PET-OMat-S (machine-learned potential) run on matlockite-type BaFBr (space group P4/nmm), -1.2% uniaxial strain along [110] finished: volume = 26.4 Å3/atom [experimental value: unstrained BaFBr (P4/nmm): volume 25.20 Å³/atom (diffraction)]
DFT (PBE) run on rhombohedral ordered PbSi1.5Ge2.5 (space group R3m, rhombohedral), lattice fixed to that of Sn2Si3Ge5 finished: mean nearest-neighbour (NN) spacing = 2.476 Å, avg. NN distance at the Pb site (4 neighbors) = 2.655 Å